{"formula": "tetragonal CaSrGe2O6", "sg": "P4/mmm", "xc": "SevenNet-0 (machine-learned potential)", "remark": "without LO-TO splitting", "top optical phonon [cm⁻¹]": 695}
{"formula": "trigonal Al2Cu", "sg": "P-3m1", "case": "biaxially strained by -1% in the (0001) plane", "observed": "unstrained Al2Cu (I4/mcm): volume = 14.96 Å³/atom (diffraction)", "xc": "LDA", "volume [Å³ per atom]": 13.7}
{"formula": "In5PAs4", "sg": "I-4m2", "xc": "PBE", "volume [Å³ per atom]": 29.0}
{"formula": "Ga2AlAs3", "sg": "Imm2", "case": "+1.6% uniaxial strain along [010], other dimensions held", "xc": "PET-OMat-S (machine-learned potential)", "lowest optical phonon at the zone centre (negative if imaginary) [cm⁻¹]": 77.15}
{"formula": "tetragonal BaSrHf2O6", "sg": "P4/mmm", "case": "3 GPa", "xc": "PET-MAD-S 1.6 (machine-learned potential)", "volume [Å³ per atom]": 14.0}
{"formula": "hexagonal SiO2 (silica)", "sg": "P6_222", "case": "biaxially strained by +2.4% in the (0001) plane", "observed": "unstrained SiO2 (amorphous, fused quartz): static permittivity = 3.78 (at 1 kHz)", "xc": "PBE", "static permittivity": 4.5}
{"formula": "monoclinic PtPd5Ge2Si", "sg": "Pm", "xc": "PBEsol", "remark": "doubtful: it includes the strain energy of another functional's geometry", "energy of formation [eV per atom]": -0.60}
{"formula": "hexagonal Li6CS", "sg": "P-6m2", "xc": "PET-OMat-S (machine-learned potential)", "volume [Å³ per atom]": 12.3}